Rb2W3O9(TeO3) (P31c): calculated and measured properties

Volume: calculated: r2SCAN+rVV10 15.35 Å³/atom; DFT-r2SCAN 15.73 Å³/atom | expt.: 15.46 Å³/atom (diffraction)